At the rSCAN level, a substitutional O impurity at the N site (O_N) (site 2 of 6) in HfTi4VN6 (P3m1) (doped with 16.7% oxygen) shows a mean density of states in a window of roughly ±0.4 eV centred on EF of 0.469 states/eV per atom.
At the GGA-PBEsol level, a (10-10)-oriented surface of tungsten monocarbide (WC) (P63/mmc) (slab thickness = 5.1 Å) (remark: doubtful: it includes the strain energy of another functional's geometry) shows a surface energy σ of 3.0 J/m2. Experiment gives WC (P-6m2) a mean surface energy of 2.8 J/m².
At the GGA-PBE level, P substituting for Ge (site 10 of 11) in SnGe11 (P3m1) (1 in 44) shows a unit cell dimension a of 4.143 Å, a c-axis lattice parameter of 20.20 Å, a doped-site bond distance d_avg, averaged over the 4 nearest neighbours of 2.494 Å and a per-atom volume change ΔV/V0 of 0.086 %.
At the LDA+SOC level, VGe2Sb (R3m) (remark: doubtful: it includes the strain energy of another functional's geometry) shows a ΔEf of 0.2 eV/atom.
At the HSE06@PBE level, a 2D sheet of WMoTe4 (C2/m) (2 ML) shows an IP of 4.8 eV.
At the GGA-PBE level, Zr2OsCu (P4/mmm) shows a Debye temperature derived from elastic moduli of 305.7 K.
At the HSE06@PBE level, MgZnRh4O8 (F-43m) shows a calculated widest band gap in the vicinity of the Fermi level of 2.663 eV and a calculated HOMO-LUMO energy gap ΔEHL of 2.663 eV.
According to vdW-DF, a sheet of VSe2 (P-3m1) (3 layers) has a work function Φ of 5.4 eV. Measurements on VSe2 (P-3m1) find a work function of 5 eV (film, 1 layer, 300 K, synchrotron photoemission).